{"compound": "O3Rb2Sn", "space_group": "Cmcm", "method": "DFT-HSE06", "calculated minimum vertical gap between the valence and conduction bands [eV]": 3.93, "calculated band gap with SOC [eV]": 3.93}
{"compound": "Al2BiP", "space_group": "I-42d", "method": "DFT-HSE06", "calculated minimum vertical gap between the valence and conduction bands [eV]": 1.46, "calculated band gap with SOC [eV]": 1.18, "D_calc [g cm⁻³]": 4.80, "decomposition energy ΔEd (compound minus competing phases) [meV atom⁻¹]": 58}
{"compound": "B3LaO10Sr4", "space_group": "Cm", "method": "DFT-HSE06", "calculated minimum vertical gap between the valence and conduction bands [eV]": 5.72, "calculated band gap with SOC [eV]": 5.72}
{"compound": "zinc-blende InSb", "space_group": "F-43m", "method": "DFT-HSE06", "calculated minimum vertical gap between the valence and conduction bands [eV]": 0.37, "experiment": "band gap = 0.18 eV (sphalerite, at Γ)"}
{"compound": "CoTa2O6", "space_group": "P42/mnm", "method": "DFT-HSE06", "calculated minimum vertical gap between the valence and conduction bands [eV]": 4.00, "D_calc [g cm⁻³]": 8.33, "decomposition energy ΔEd (compound minus competing phases) [meV atom⁻¹]": -39, "experiment": "band gap = 3.22 eV (trirutile, powder, UV-Vis diffuse reflectance)"}
{"compound": "C2N10Sr11", "space_group": "P4_2/mnm", "method": "DFT-HSE06", "calculated minimum vertical gap between the valence and conduction bands [eV]": 1.40, "calculated band gap with SOC [eV]": 1.40, "D_calc [g cm⁻³]": 4.10, "decomposition energy ΔEd (compound minus competing phases) [meV atom⁻¹]": 7}
{"compound": "Al4GeS4", "space_group": "F-43m", "method": "DFT-HSE06", "calculated minimum vertical gap between the valence and conduction bands [eV]": 3.70, "calculated band gap with SOC [eV]": 3.66}
{"compound": "Sc3AlO6", "space_group": "R-3", "method": "r²SCANh", "calculated minimum vertical gap between the valence and conduction bands [eV]": 6.02, "D_calc [g cm⁻³]": 3.92, "decomposition energy ΔEd (compound minus competing phases) [meV atom⁻¹]": 0}
{"compound": "CaZrGeO5", "space_group": "P-1", "method": "DFT-HSE06", "calculated minimum vertical gap between the valence and conduction bands [eV]": 5.68, "calculated band gap with SOC [eV]": 5.67}
{"compound": "P2Rb2Si", "space_group": "Ibam", "method": "DFT-HSE06", "calculated minimum vertical gap between the valence and conduction bands [eV]": 2.55, "calculated band gap with SOC [eV]": 1.94, "D_calc [g cm⁻³]": 2.89, "decomposition energy ΔEd (compound minus competing phases) [meV atom⁻¹]": -125}
{"compound": "La6UO12", "space_group": "R-3", "method": "DFT-HSE06", "calculated minimum vertical gap between the valence and conduction bands [eV]": 3.76}
{"compound": "BiDyTe3", "space_group": "R3m", "method": "DFT-HSE06", "remark": "4f levels left out", "calculated minimum vertical gap between the valence and conduction bands [eV]": 1.43}
{"compound": "As4CdGe2Mg", "space_group": "I-4", "method": "DFT-HSE06", "calculated minimum vertical gap between the valence and conduction bands [eV]": 1.11}
{"compound": "Mg2Nb2O8V", "space_group": "C2/c", "method": "DFT-HSE06", "calculated minimum vertical gap between the valence and conduction bands [eV]": 1.85}
{"compound": "delafossite CuRhO2", "space_group": "R-3m", "method": "r²SCAN+U", "calculated minimum vertical gap between the valence and conduction bands [eV]": 1.45}
{"compound": "Mg2P2Se6", "space_group": "C2/m", "method": "DFT-HSE06", "calculated minimum vertical gap between the valence and conduction bands [eV]": 2.91}
{"compound": "CsCOF3", "space_group": "P21/c", "method": "DFT-HSE06", "calculated minimum vertical gap between the valence and conduction bands [eV]": 8.33}
{"compound": "Cs2NaLaH6", "space_group": "Fm-3m", "method": "DFT-HSE06", "calculated minimum vertical gap between the valence and conduction bands [eV]": 3.42, "calculated band gap with SOC [eV]": 3.20, "D_calc [g cm⁻³]": 3.30, "decomposition energy ΔEd (compound minus competing phases) [meV atom⁻¹]": 130}
{"compound": "ordered Ga0.25Al0.75As", "space_group": "P-43m", "method": "DFT-HSE06", "calculated minimum vertical gap between the valence and conduction bands [eV]": 2.07, "calculated band gap with SOC [eV]": 1.80, "experiment": "Ga0.25Al0.75As (alloy, F-43m): smallest direct gap = 2.42 eV (300 K, Schottky barrier photoresponse), band gap = 2.0 eV (300 K, indirect, Schottky barrier photoresponse)"}
{"compound": "NaGe2N3", "space_group": "Cmc21", "method": "DFT-HSE06", "calculated minimum vertical gap between the valence and conduction bands [eV]": 4.17, "calculated band gap with SOC [eV]": 4.04, "D_calc [g cm⁻³]": 4.79, "decomposition energy ΔEd (compound minus competing phases) [meV atom⁻¹]": -143}
{"compound": "Pb2S4Zr", "space_group": "Pbam", "method": "DFT-HSE06", "calculated minimum vertical gap between the valence and conduction bands [eV]": 1.79, "calculated band gap with SOC [eV]": 1.43}
{"compound": "TlAsS2", "space_group": "P21/c", "method": "DFT-HSE06", "calculated minimum vertical gap between the valence and conduction bands [eV]": 2.39, "calculated band gap with SOC [eV]": 2.10, "experiment": "band gap = 1.8 eV (lorandite), band gap = 2.25 eV (lorandite, single crystal, polarized optical spectroscopy)"}
{"compound": "Li2CaGeSe4", "space_group": "I-42m", "method": "HSE06+D3", "calculated minimum vertical gap between the valence and conduction bands [eV]": 2.03, "calculated band gap with SOC [eV]": 2.02, "D_calc [g cm⁻³]": 4.27, "decomposition energy ΔEd (compound minus competing phases) [meV atom⁻¹]": 0}
{"compound": "As4Ra4Ti", "space_group": "P-43n", "method": "DFT-HSE06", "calculated minimum vertical gap between the valence and conduction bands [eV]": 1.62}
{"compound": "gamma-eucryptite (AlLiO4Si)", "space_group": "Pc", "method": "DFT-HSE06", "calculated minimum vertical gap between the valence and conduction bands [eV]": 7.10}
{"compound": "Al2As2Sr", "space_group": "P6_3/mmc", "method": "DFT-HSE06", "calculated minimum vertical gap between the valence and conduction bands [eV]": 1.35, "calculated band gap with SOC [eV]": 0.66}
{"compound": "Cu3S2Se2V", "space_group": "Cmm2", "method": "DFT-HSE06", "calculated minimum vertical gap between the valence and conduction bands [eV]": 2.20, "D_calc [g cm⁻³]": 4.48, "decomposition energy ΔEd (compound minus competing phases) [meV atom⁻¹]": -1}
{"compound": "BiO9Ta3", "space_group": "P2_1/m", "method": "DFT-HSE06", "calculated minimum vertical gap between the valence and conduction bands [eV]": 4.31, "calculated band gap with SOC [eV]": 4.03}
{"compound": "Be2TeSe", "space_group": "I-42d", "method": "HSE06+D3", "calculated minimum vertical gap between the valence and conduction bands [eV]": 2.82, "calculated band gap with SOC [eV]": 2.60, "D_calc [g cm⁻³]": 4.99, "decomposition energy ΔEd (compound minus competing phases) [meV atom⁻¹]": 25}
{"compound": "HgMg2Te3", "space_group": "I-4m2", "method": "DFT-HSE06", "calculated minimum vertical gap between the valence and conduction bands [eV]": 1.81}
{"compound": "Ag2HgSe2SnTe2", "space_group": "P1", "method": "HSE06+D3", "calculated minimum vertical gap between the valence and conduction bands [eV]": 0.62, "calculated band gap with SOC [eV]": 0.48, "D_calc [g cm⁻³]": 6.69, "decomposition energy ΔEd (compound minus competing phases) [meV atom⁻¹]": 53}
{"compound": "AgCd2InS4", "space_group": "I-42m", "method": "DFT-HSE06", "calculated minimum vertical gap between the valence and conduction bands [eV]": 1.76, "calculated band gap with SOC [eV]": 1.75}